Simulation summary

| Crystal | Symmetry | Case | experimental value | Functional | Remark | Highest zone-center phonon [cm⁻¹] |
|---|---|---|---|---|---|---|
| HfTiWN$_3$ | I4mm | - | - | PBEsol | without LO-TO splitting | 651 |
| Mg$_2$SnS$_3$O | Cm | +3.6% shear strain between [001] and [010] | - | PET-OMAD-S (machine-learned potential) | without LO-TO splitting | 552 |
| Sn$_5$SSe$_3$Te | R3m | - | - | SevenNet-l3i5 (machine-learned potential) | without LO-TO splitting | 198 |
| WSSe | P$\bar{6}$m2 | +3.6% shear strain between [1-100] and [0001] | WSSe (Janus 2H-type monolayer, P3m1): highest zone-centre phonon 420 cm⁻¹ (monolayer, 298 K, Raman) | rVV10 | without LO-TO splitting | 404 |
| Rb$_2$CuAuC$_4$ | Pmmm | - | - | Hartree-Fock+SOC | without LO-TO splitting | 2246 |
| HfIr | P4/mmm | - | - | PBEsol | without LO-TO splitting | 140 |
| Mg$_3$Hf$_4$Zr$_2$ | P$\bar{1}$ | at 4 GPa | - | PBEsol | without LO-TO splitting | 267 |
| Zr2AuP | Amm2 | - | - | PBEsol | without LO-TO splitting | 307 |
| Rb$_2$ZnCl$_2$Br$_2$ | I4/mmm | - | - | PBEsol | without LO-TO splitting | 196 |
| MoIr | P4/mmm | - | - | HSE06 | without LO-TO splitting | 166 |
| Sc$_2$FeRuIn$_2$ | Amm2 | - | - | MACE-MPA-0 (machine-learned potential) | without LO-TO splitting | 238 |
| BaMgPd$_2$Zn$_2$ | P$\bar{3}$m1 | +1% biaxial strain in the (11-20) plane | - | HSE06 | without LO-TO splitting | 234 |
| Ba$_2$TlAlO$_5$ | Imma | - | - | MACE-MPA-0 (machine-learned potential) | without LO-TO splitting | 730 |
| Zn7Sb | P-6m2 | - | - | PBEsol | without LO-TO splitting | 199 |
| BaLa$_2$InN | P4/mmm | - | - | HSE06 | without LO-TO splitting | 277 |
| VWAuPt | Pmmm | on the lattice of VWRhPt | - | r2SCAN | without LO-TO splitting | 257 |